Bi3Ag4Mg4Sb (space group I4mm, tetragonal) | r²SCAN | average DOS within approximately ±0.4 eV of the Fermi level 0.169 states/eV per atom | VRH shear modulus G 13.97 GPa | Young's modulus (Voigt–Reuss–Hill average) 38.65 GPa | C11 62.43 GPa | C12 50.24 GPa | C13 49.51 GPa
GaSnAgF6 (space group P3, trigonal), ε_biax = +1.5% in the (0001) plane | rev-vdW-DF2 | theoretical minimum direct energy gap 3.637 eV
ordered Sn0.5Ge0.5S0.5Te0.5 (space group Pm, monoclinic), uniaxial [010] strain of -1.5% | r²SCAN+rVV10 | cell parameter a 4.750 angstrom | unit cell dimension b 3.964 angstrom | lattice parameter c 11.24 angstrom | mass per unit volume 5.507 g cm⁻³ | mean distance to the closest neighbouring atom 2.629 angstrom | min. Te–1NN distance 2.729 angstrom
In3Al2As3Sb2 (space group Imm2) | PET-OMat-S (machine-learned potential) (remark: without LO-TO splitting) | highest phonon wavenumber at q = 0 (without LO–TO splitting) 324 cm⁻¹
PbS (space group P63mc) | LC-ωPBE | theoretical minimum direct energy gap 4.770 eV; vs measured: PbS (rocksalt, Fm-3m): smallest direct gap = 0.41 eV (300 K)
PdFePt2 (space group Imm2, orthorhombic) | GGA-PBEsol | cell volume per atom 14.4 Å³ per atom
HgZnO2 (space group R-3m), -2.4% biaxial strain in the (10-10) plane | HSE (remark: doubtful: a label or description may not fit the structure that was computed) | cell parameter a 3.269 angstrom | lattice parameter c 17.73 angstrom | mass per unit volume 9.460 g cm⁻³ | mean distance to the closest neighbouring atom 2.000 angstrom | min. Hg–1NN distance 1.964 angstrom | d_max from Hg to its first coordination shell 1.964 angstrom
Ru5NbGe4 (space group P4/mmm, tetragonal) | r²SCAN | cell volume per atom 14.0 Å³ per atom
ordered V3Sn0.5Si0.25Ge0.25 (space group Fm-3, cubic) | vdW-DF2 | formation energy per atom -0.03 eV/atom
Be4CdS3Te2 (space group Imm2, orthorhombic), sheared by +1.12% between the [001] and [100] axes | LAK | average electron effective mass 0.61 mₑ
Ti7CoCu8 (space group Pmm2), +1.5% uniaxial strain along [001] | EAM (force field) | strain energy 0.294 meV atom⁻¹ | uniaxial tensile stress (negative in compression) 0.435 GPa
HgBaAsF (space group P4/nmm, tetragonal), under 1.5 GPa pressure | HSE | theoretical bandgap energy 0.27 eV
Ti2Ba3O3S4 (space group P63, hexagonal) | HSE | theoretical bandgap energy 2.09 eV
In2VAsO8 (space group I-4) | r²SCAN | cell volume per atom 11.0 Å³ per atom
lithium tetraselenophosphate (space group I-42m, tetragonal) | HSE | theoretical bandgap energy 3.02 eV
ordered BaAl0.5Ga0.5SnH (space group P3m1, trigonal) | GLLB-SC | directional harmonic mean hole mass ⟨1/m_h*⟩⁻¹ 0.111 mₑ
Ti3Si5C8 (space group P3m1, trigonal), in the unit cell of Zr3Si5C8 | r²SCAN | mean distance to the closest neighbouring atom 1.981 angstrom | mean distance between the titanium site and the 4 closest atoms 2.079 angstrom
C12H6Se6 (space group C2/c, monoclinic), under 8 GPa pressure | HSE06+D3(BJ) (remark: doubtful: the cell isn't fully relaxed) | theoretical bandgap energy 1.05 eV
Ta (space group Im-3m), +1% biaxial strain in the (111) plane | LAK | cell volume per atom 19.2 Å³ per atom; vs measured: unstrained Ta (Im-3m): volume = 18.01 Å³/atom (diffraction)
Ni3ScB2 (space group P6/mmm, hexagonal) | PET-OMat-S (machine-learned potential) (remark: without LO-TO splitting) | highest phonon wavenumber at q = 0 (without LO–TO splitting) 604 cm⁻¹
ordered In0.2Al0.8P0.8Sb0.2 (space group Imm2, orthorhombic) | GFN1-xTB (tight binding) | min. optical phonon freq. at Γ (imag. as negative) -49.85 cm⁻¹
SrO2 (space group I4/mmm), at 12 GPa | MVS | average electron effective mass 0.56 mₑ
Ni2Co3Pd2 (space group R3m, rhombohedral) | SevenNet-0 (machine-learned potential) | VRH shear modulus G 59.96 GPa | Young's modulus (Voigt–Reuss–Hill average) 165.0 GPa | C11 345.0 GPa | C12 194.4 GPa | C13 135.3 GPa | C33 378.1 GPa
Al2MoTi3 (space group P4/mmm, tetragonal) | PET-OMat-S (machine-learned potential) | VRH shear modulus G 53.28 GPa | Young's modulus (Voigt–Reuss–Hill average) 139.6 GPa | C11 175.1 GPa | C12 114.4 GPa | C13 95.44 GPa | C33 149.3 GPa